DFT results

rev-vdW-DF2 predicts that MoVTe2Se2 [P3m1] (+1% biaxial strain in the (0001) plane) has a V/N of 22.9 Å^3/atom.
PBE+D3(BJ) predicts that 1T-hafnium diselenide has a V/N of 24.2 Å^3/atom.
PBE+U predicts that GdFe₄Ge₂ [Pnnm, no. 58] has a V/N of 15.1 Å^3/atom.
SevenNet-l3i5 (machine-learned potential) predicts that HfZrNbN₃ [I4mm, no. 107] ((001) in-plane biaxial strain of +0.8%) has a V/N of 11.8 Å^3/atom.
r²SCAN gives KBiTi₂O₆ [P4/mmm, no. 123] a V/N of 11.8 Å^3/atom.
GGA-PBEsol gives Li₂ZrMoO₄ [P6̄m2, no. 187] ((0001) in-plane biaxial strain of -3%) a V/N of 9.4 Å^3/atom.
PBE+D3(BJ) predicts that In2Ga2Se3Te [P3m1] has a V/N of 28.0 Å^3/atom.
PBEsol+D3(BJ) predicts that SiGeO4 [I41md] has a V/N of 8.6 Å^3/atom.
SevenNet-0 (machine-learned potential) gives YTaN₂F₂ [P4̄m2, no. 115] a V/N of 12.2 Å^3/atom.
GFN1-xTB (tight binding) gives Ge₂Si₃ [R3̄m, no. 166] ((112̄0) in-plane biaxial strain of +3%) a V/N of 23.8 Å^3/atom.
LDA predicts that SnGe2SiO8 [Imm2] (at 12 GPa) has a V/N of 9.1 Å^3/atom.
PET-OMat-S (machine-learned potential) gives lanthanum oxide (La₂O₃) [P4̄m2, no. 115] a V/N of 18.9 Å^3/atom. Experiment gives La2O3 (Ia-3) a volume of 18.62 Å³/atom (diffraction).
CHGNet 0.3.0 (machine-learned potential) gives AgBiCrMoO8 [I-4] (-2% biaxial strain in the (110) plane) a V/N of 13.3 Å^3/atom.
GGA-PBE predicts that Sn₄S₂SeTe [C2/m, no. 12] has a V/N of 27.8 Å^3/atom.
GGA-PBEsol gives molybdenum mononitride (MoN) [P6₃/mmc, no. 194] a V/N of 9.8 Å^3/atom. Experiment gives MoN (P63mc) a volume of 10.01 Å³/atom (diffraction).
GGA-PBEsol predicts that Pt₂Pb₇Sn [Cm, no. 8] ((001) in-plane biaxial strain of -1%) has a V/N of 26.1 Å^3/atom.